Calculated properties

| Formula | Space group | Case | Theory | Result | experimental value |
|---|---|---|---|---|---|
| Rh3In3Ga | R-3m | Ag substituting for In, 16.7% Ag | r²SCAN | lattice constant a 8.724 Å; lattice constant c 5.534 Å; mean distance from the doped site to its 6 nearest neighbours 2.748 Å; change in volume per atom -1.024 % | - |
| hexagonal HfMoN<sub>2</sub> | P-6m2 | - | r²SCAN | lattice constant a 3.620 Å; lattice constant c 4.438 Å | - |
| L12 PdCu<sub>3</sub> | - | cobalt substitutional on palladium (Co<sub>Pd</sub>), substitution level 1/8 | GGA-PBEsol | lattice constant a 3.642 Å; mean distance from the doped site to its 12 nearest neighbours 2.532 Å; change in volume per atom -0.981 % | - |
| Ga2AlB2P5 | Cm | - | r²SCAN | lattice constant a 12.00 Å; lattice constant b 3.564 Å; lattice constant c 8.820 Å; β of the conventional cell 118.9 ° | - |
| orthorhombic Na<sub>2</sub>Ga<sub>2</sub>GeSe<sub>6</sub> | Fdd2 | indium substitutional on germanium (In<sub>Ge</sub>), substitution level 1/4 | r²SCAN | lattice constant a 13.17 Å; lattice constant b 24.18 Å; lattice constant c 7.627 Å; mean distance from the doped site to its 4 nearest neighbours 2.587 Å; change in volume per atom 0.775 % | - |
| hexagonal Pd<sub>2</sub>Ag<sub>7</sub> | P-62m | lithium substitutional on silver (Li<sub>Ag</sub>) (13-fold site), substitution level 1/21 | r²SCAN | lattice constant a 7.858 Å; lattice constant c 2.826 Å; mean distance from the doped site to its 13 nearest neighbours 2.911 Å; change in volume per atom -0.459 % | - |
| perovskite YGaO<sub>3</sub> | - | hafnium substitutional on yttrium (Hf<sub>Y</sub>), x_Hf = 12.5% | r²SCAN | lattice constant a 5.574 Å; lattice constant b 7.585 Å; lattice constant c 5.241 Å; mean distance from the doped site to its 8 nearest neighbours 2.304 Å; change in volume per atom 0.944 % | - |
| triclinic Mg<sub>3</sub>Cd<sub>4</sub>S<sub>4</sub>Se<sub>3</sub> | P1 | - | HSE | lattice constant a 4.176 Å; lattice constant b 9.305 Å; lattice constant c 10.23 Å | - |
| Ag3Al4 | R3m | Si substituting for Al (site 4 of 4), 1 in 16 | r²SCAN | lattice constant a 2.896 Å; lattice constant c 47.31 Å; mean distance from the doped site to its 12 nearest neighbours 2.845 Å; change in volume per atom -0.470 % | - |
| α-platinic oxide | P-3m1 | - | r²SCAN+rVV10 | lattice constant a 3.134 Å; lattice constant c 4.013 Å; density 11.04 g/cm³; mean distance to the nearest neighbour 2.035 Å; mean distance from Pt to its 6 nearest neighbours 2.035 Å | a = 3.1, c = 4.16 Å (powder), density = 10.2 g/cm³ |
| SrSnZnSb2 | Cmc21 | - | r²SCAN | lattice constant a 4.722 Å; lattice constant b 17.25 Å; lattice constant c 7.338 Å; density 5.726 g/cm³; mean distance to the nearest neighbour 2.928 Å; mean distance from Zn to its 4 nearest neighbours 2.787 Å | - |
| LiAg3Ru2O6 | C2/m | - | r²SCAN | lattice constant a 5.170 Å; lattice constant b 8.966 Å; lattice constant c 6.567 Å | a = 5.226, b = 9.036, c = 6.527 Å (295 K, powder XRD, on the paper's own axes) |
| orthorhombic MoPt<sub>2</sub>Si<sub>3</sub> | Pmc2<sub>1</sub> | - | r²SCAN | lattice constant a 3.486 Å; lattice constant b 9.204 Å; lattice constant c 5.503 Å | a = 3.484, b = 9.151, c = 5.482 Å (293 K, diffraction, on the paper's own axes) |
| Au3Ag2In3 | C2/m | Sn substituting for In (next to 4 Ag and 6 Au), 1 in 9 | r²SCAN | lattice constant a 9.284 Å; lattice constant b 3.718 Å; lattice constant c 9.443 Å; mean distance from the doped site to its 10 nearest neighbours 2.979 Å; change in volume per atom 0.639 % | - |
| Sn3Ge11 | R3m | Al substituting for Sn (site 2 of 3), 1 in 9 | r²SCAN | lattice constant a 4.132 Å; lattice constant c 71.37 Å; mean distance from the doped site to its 4 nearest neighbours 2.460 Å; change in volume per atom -1.153 % | - |
| orthorhombic In<sub>8</sub>PAs<sub>7</sub> | Amm2 | iron substitutional on indium (Fe<sub>In</sub>) (site 3 of 5), substitution level 1/16 | r²SCAN | lattice constant a 4.285 Å; lattice constant b 17.11 Å; lattice constant c 12.08 Å; mean distance from the doped site to its 4 nearest neighbours 2.442 Å; change in volume per atom -1.554 % | - |
| orthorhombic Tl<sub>2</sub>PdCl<sub>3</sub>Br | Amm2 | cadmium substitutional on thallium (Cd<sub>Tl</sub>), substitution level 1/8 | r²SCAN | lattice constant a 4.185 Å; lattice constant b 10.63 Å; lattice constant c 9.663 Å; mean distance from the doped site to its 8 nearest neighbours 2.942 Å; change in volume per atom -3.596 % | - |
| TaP | I41md | Mn substituting for Ta, 5.56% Mn | r²SCAN | lattice constant a 3.319 Å; lattice constant c 11.41 Å; mean distance from the doped site to its 6 nearest neighbours 2.524 Å; change in volume per atom -0.225 % | - |
| double perovskite strontium yttrium tantalate | - | - | HSE | lattice constant a 5.797 Å; lattice constant b 5.878 Å; lattice constant c 10.06 Å; density 6.403 g/cm³; mean distance to the nearest neighbour 2.121 Å; β of the conventional cell 125.0 ° | - |
| tetragonal zirconium titanate (ZrTiO<sub>4</sub>) | I-4m2 | - | HSE | lattice constant a 3.882 Å; lattice constant c 10.17 Å; density 4.402 g/cm³; mean distance to the nearest neighbour 1.977 Å; mean distance from Ti to its 6 nearest neighbours 1.971 Å | ZrTiO4 (orthorhombic, Pbcn): density = 5.15 g/cm³ (theoretical density from unit cell) |
| HfAgCu | P4/mmm | - | GGA-PBEsol | lattice constant a 3.352 Å; lattice constant c 8.704 Å; density 11.88 g/cm³; mean distance to the nearest neighbour 2.747 Å; mean distance from Ag to its 10 nearest neighbours 2.826 Å | - |
| orthorhombic LaScC | Pmmn | barium substitutional on lanthanum (Ba<sub>La</sub>), substitution level 1/12 | r²SCAN | lattice constant a 3.577 Å; lattice constant b 4.623 Å; lattice constant c 8.604 Å; mean distance from the doped site to its 2 nearest neighbours 2.953 Å; change in volume per atom 1.647 % | - |
| monoclinic La<sub>4</sub>PtSeS<sub>2</sub> | P2/m | phosphorus substitutional on selenium (P<sub>Se</sub>), substitution level 1/4 | r²SCAN | lattice constant a 7.397 Å; lattice constant b 4.176 Å; lattice constant c 7.447 Å; mean distance from the doped site to its 6 nearest neighbours 2.974 Å; change in volume per atom -0.228 % | - |
| monoclinic zirconium(IV) telluride (ZrTe<sub>2</sub>) | C2/m | bismuth substitutional on tellurium (Bi<sub>Te</sub>), substitution level 1/24 | r²SCAN+D3(BJ) | lattice constant a 6.910 Å; lattice constant b 3.968 Å; lattice constant c 7.358 Å; mean distance from the doped site to its 3 nearest neighbours 2.990 Å; change in volume per atom -0.211 % | - |
| rhombohedral CdZn<sub>3</sub>S<sub>2</sub>Se<sub>2</sub> | R3m | bismuth substitutional on zinc (Bi<sub>Zn</sub>) (next to 4 S), substitution level 1/12 | r²SCAN | lattice constant a 4.052 Å; lattice constant c 39.48 Å; mean distance from the doped site to its 4 nearest neighbours 2.784 Å; change in volume per atom 3.760 % | - |
| Mg4RhAg | P4/mmm | Cu substituting for Ag, 1 in 4 | r²SCAN | lattice constant a 3.232 Å; lattice constant c 10.17 Å; mean distance from the doped site to its 8 nearest neighbours 2.759 Å; change in volume per atom -1.151 % | - |
| Ni2SiO4 | Fd-3m | - | r²SCAN | lattice constant a 8.042 Å; density 5.349 g/cm³; mean distance to the nearest neighbour 1.772 Å; mean distance from Si to its 4 nearest neighbours 1.657 Å | a = 8.043 Å (γ (spinel), 296 K, X-ray diffraction), density = 5.348 g/cm³ (γ (spinel), 296 K, X-ray diffraction) |
| orthorhombic CZSiS (Cu<sub>2</sub>ZnSiS<sub>4</sub>) | Pmn2<sub>1</sub> | selenium substitutional on sulfur (Se<sub>S</sub>) (site 1 of 3), substitution level 1/16 | r²SCAN | lattice constant a 7.329 Å; lattice constant b 6.442 Å; lattice constant c 6.135 Å; mean distance from the doped site to its 4 nearest neighbours 2.383 Å; change in volume per atom 1.060 % | - |
| orthorhombic Ta<sub>4</sub>Mo<sub>3</sub>Ir | Pmmm | hafnium substitutional on tantalum (Hf<sub>Ta</sub>) (next to 4 Ir and 4 Mo), x_Hf = 25% | r²SCAN | lattice constant a 3.223 Å; lattice constant b 4.543 Å; lattice constant c 9.161 Å; mean distance from the doped site to its 8 nearest neighbours 2.802 Å; change in volume per atom 1.725 % | - |
| open-framework elemental silicon (Si24) | - | molybdenum substitutional (Mo<sub>Si</sub>) (site 3 of 3), substitution level 1/36 | r²SCAN | lattice constant a 3.837 Å; lattice constant b 10.76 Å; lattice constant c 12.76 Å; mean distance from the doped site to its 4 nearest neighbours 2.450 Å; change in volume per atom 1.152 % | - |
| stannite Cu<sub>2</sub>ZnSiTe<sub>4</sub> | - | mercury substitutional on zinc (Hg<sub>Zn</sub>), substitution level 1/4 | r²SCAN | lattice constant a 6.024 Å; lattice constant c 11.88 Å; mean distance from the doped site to its 4 nearest neighbours 2.817 Å; change in volume per atom 1.370 % | - |
| triclinic InPS<sub>2</sub>Se<sub>2</sub> | P1 | - | r²SCAN | lattice constant a 5.900 Å; lattice constant b 5.905 Å; lattice constant c 6.154 Å | - |